Calculated properties

With MEAM (force field), we obtain for Mn3Fe3Ni4 in P4/mmm (+3.6% uniaxial strain along [110]) a mean atomic volume of 11.8 Å^3/atom. Calculations on TiZrSr2O6 in P4/mmm, no. 123 (P = 10 GPa) with rigid-ion Morse (force field) yield a mean atomic volume of 12.6 Å^3/atom. Calculations on AlAuNi2Sb2 in R3m, no. 160 (-1.2% isotropic strain within the (0001) plane) with PBEsol yield a mean atomic volume of 17.4 Å^3/atom. In the lab, AlAs (F-43m) shows a volume of 22.67 Å³/atom (diffraction). With LDA, we obtain for AlAs a mean atomic volume of 22.3 Å^3/atom. With EAM (force field), we obtain for NiCo5Fe6 in Pmmm, no. 47 a mean atomic volume of 11.4 Å^3/atom. With r2SCAN, we obtain for Mg2TeS in P-4m2, no. 115 a mean atomic volume of 27.7 Å^3/atom. Calculations on Sn2CGe in P3m1 (at 8 GPa) with LDA yield a mean atomic volume of 18.6 Å^3/atom. With PET-OMAD-S (machine-learned potential), we obtain for Ti2W in I4/mmm, no. 139 (+1.5% isotropic strain within the (001) plane) a mean atomic volume of 16.1 Å^3/atom. Calculations on NbTiSr2O6 in P4/mmm, no. 123 (+1% uniaxial deformation along [100]) with PBE yield a mean atomic volume of 12.9 Å^3/atom. Calculations on Mg4GeSiO8 in C2/m, no. 12 with MACE-MPA-0 (machine-learned potential) yield a mean atomic volume of 10.4 Å^3/atom. Calculations on NbTaC in P3m1, no. 156 with PBEsol yield a mean atomic volume of 13.7 Å^3/atom. With LDA, we obtain for PtTa2P3F3 in Cm a mean atomic volume of 15.0 Å^3/atom. In experiments on HgS (F-43m), the volume is 25.05 Å³/atom (diffraction). With SevenNet-0+D3(BJ) (machine-learned potential), we obtain for HgS in P6_3mc, no. 186 a mean atomic volume of 26.0 Å^3/atom. With PBEsol, we obtain for VZnAsO6 in Cm, no. 8 a mean atomic volume of 12.2 Å^3/atom. Calculations on Hg2SbI in P-6m2, no. 187 (P = 0.5 GPa) with SevenNet-0 (machine-learned potential) yield a mean atomic volume of 30.4 Å^3/atom. Calculations on Al5Cu4Ag in C2/m, no. 12 (+2.4% uniaxial deformation along [010]) with PET-OMat-S (machine-learned potential) yield a mean atomic volume of 14.9 Å^3/atom. With PBEsol, we obtain for GaIn3P4 in Pmm2, no. 25 a mean atomic volume of 24.0 Å^3/atom. Experimentally, CdTe (F-43m) has a volume of 34.01 Å³/atom (diffraction). With PBE, we obtain for NaCl-type CdTe (remark: doubtful) a mean atomic volume of 28.5 Å^3/atom. As measured, unstrained NbMnSi (P-62m) has a volume of 14.07 Å³/atom (diffraction). With PET-OMat-S (machine-learned potential), we obtain for NbMnSi in P-62m (+1.5% biaxial strain in the (0001) plane) a mean atomic volume of 14.2 Å^3/atom. Calculations on Ge2SSe in Pmn2_1, no. 31 (P = 1.5 GPa) with optB88-vdW yield a mean atomic volume of 22.6 Å^3/atom. Calculations on In2Ga3NAs4 in R3m with PET-OMAD-S (machine-learned potential) yield a mean atomic volume of 22.5 Å^3/atom. In the lab, AuNb3 (Pm-3n) shows a volume of 17.73 Å³/atom (diffraction). With SevenNet-0 (machine-learned potential), we obtain for A15 AuNb3 a mean atomic volume of 18.2 Å^3/atom. With PBE+U, we obtain for colquiriite-type FeCaLiF6 a mean atomic volume of 12.8 Å^3/atom. Experimentally, unstrained CoB (Pnma) has a volume of 7.86 Å³/atom (diffraction). Calculations on CoB in Pnma, no. 62 (-1.6% isotropic strain within the (001) plane) with LDA yield a mean atomic volume of 7.2 Å^3/atom.